First-principles data

When Zn₆Se₅Te (P3m1) is calculated with PBE, the elastic constant C13 is 29.32 GPa, the elastic constant C33 is 106.2 GPa, the elastic constant C44 is 21.43 GPa, the Hill-averaged Poisson ratio is 0.293, the longitudinal acoustic velocity (polycrystalline average) is 4.117 km/s and the S-wave velocity of the polycrystalline material is 2.226 km/s.
When Cd₃ZnS₃Se (R3m) is calculated with PBEsol, the elastic constant C13 is 44.04 GPa, the elastic constant C33 is 101.6 GPa and the elastic constant C44 is 17.31 GPa.
When YSc2InN4 (I-4m2) is calculated with PBE, the elastic constant C13 is 108.4 GPa, the elastic constant C33 is 307.8 GPa, the elastic constant C44 is 130.7 GPa, the Hill-averaged Poisson ratio is 0.225, the longitudinal acoustic velocity (polycrystalline average) is 7.612 km/s and the S-wave velocity of the polycrystalline material is 4.536 km/s.
We ran PBE on ScLa2AlO6 (R3) and found that its elastic constant C13 is 60.62 GPa, its elastic constant C33 is 193.0 GPa, its elastic constant C44 is 31.96 GPa, its Hill-averaged Poisson ratio is 0.326, its longitudinal acoustic velocity (polycrystalline average) is 5.863 km/s and its S-wave velocity of the polycrystalline material is 2.980 km/s.
When ScBN₂ (P4/mmm) (at 6 GPa) is calculated with PBE, the elastic constant C13 is 145.3 GPa, the elastic constant C33 is 381.1 GPa and the elastic constant C44 is 111.1 GPa.
We ran PBE on BiIn₂GaO₆ (R3) and found that its elastic constant C13 is 79.82 GPa, its elastic constant C33 is 170.9 GPa, its elastic constant C44 is 47.34 GPa, its Hill-averaged Poisson ratio is 0.330, its longitudinal acoustic velocity (polycrystalline average) is 5.089 km/s and its S-wave velocity of the polycrystalline material is 2.565 km/s.
We ran PBEsol on NaAg2Br2I (P3m1) and found that its elastic constant C13 is 28.15 GPa, its elastic constant C33 is 42.44 GPa and its elastic constant C44 is 12.23 GPa.
When InAl₃O₆ (R3̄) is calculated with r2SCAN, the elastic constant C13 is 74.89 GPa, the elastic constant C33 is 328.5 GPa, the elastic constant C44 is 79.12 GPa, the Hill-averaged Poisson ratio is 0.253, the longitudinal acoustic velocity (polycrystalline average) is 8.490 km/s and the S-wave velocity of the polycrystalline material is 4.881 km/s.
We ran LDA on Mo4SeTe7 (P3m1) and found that its elastic constant C13 is 14.15 GPa, its elastic constant C33 is 50.66 GPa, its elastic constant C44 is 20.80 GPa and its Hill-averaged Poisson ratio is 0.206.
When InAl₂P₃ (P3m1) is calculated with PBEsol, the elastic constant C13 is 43.76 GPa, the elastic constant C33 is 152.2 GPa, the elastic constant C44 is 35.30 GPa, the Hill-averaged Poisson ratio is 0.282, the empirical Vickers hardness estimate is 6.091 GPa and the longitudinal acoustic velocity (polycrystalline average) is 6.355 km/s.
When WSe₂ (P6₃/mmc) (on the lattice of WS2) is calculated with PBE+D3(BJ), the elastic constant C13 is 57.26 GPa, the elastic constant C33 is 206.9 GPa, the elastic constant C44 is 65.06 GPa and the Hill-averaged Poisson ratio is 0.220. Experiment gives WSe2 (2H, P63/mmc) a C33 of 52.1 GPa (few layers, 300 K, Raman spectroscopy with linear chain analysis) and a C44 of 18.6 GPa (few layers, 300 K, Raman spectroscopy with linear chain analysis).
When ScBi2AlO6 (R-3) is calculated with PBEsol, the elastic constant C13 is 54.18 GPa, the elastic constant C33 is 222.1 GPa, the elastic constant C44 is 66.55 GPa, the Hill-averaged Poisson ratio is 0.245, the longitudinal acoustic velocity (polycrystalline average) is 5.355 km/s and the S-wave velocity of the polycrystalline material is 3.111 km/s.
When Sr₃SeTe₂ (P6̄m2) is calculated with PBEsol, the elastic constant C13 is 22.17 GPa, the elastic constant C33 is 79.05 GPa, the elastic constant C44 is 23.70 GPa, the Hill-averaged Poisson ratio is 0.260, the longitudinal acoustic velocity (polycrystalline average) is 3.696 km/s and the S-wave velocity of the polycrystalline material is 2.105 km/s.
When Pb₂TiSnO₆ (P4mm) is calculated with rVV10, the elastic constant C13 is 67.42 GPa, the elastic constant C33 is 52.10 GPa, the elastic constant C44 is 38.11 GPa and the Hill-averaged Poisson ratio is 0.292.
We ran AM05 on Ba₂ScTaO₆ (P4/mmm) and found that its elastic constant C13 is 81.39 GPa, its elastic constant C33 is 273.9 GPa, its elastic constant C44 is 94.91 GPa, its Hill-averaged Poisson ratio is 0.231, its longitudinal acoustic velocity (polycrystalline average) is 6.464 km/s and its S-wave velocity of the polycrystalline material is 3.823 km/s.
We ran PBE on Al₅P₃As₂ (R3m) and found that its elastic constant C13 is 38.22 GPa, its elastic constant C33 is 152.0 GPa and its elastic constant C44 is 38.76 GPa.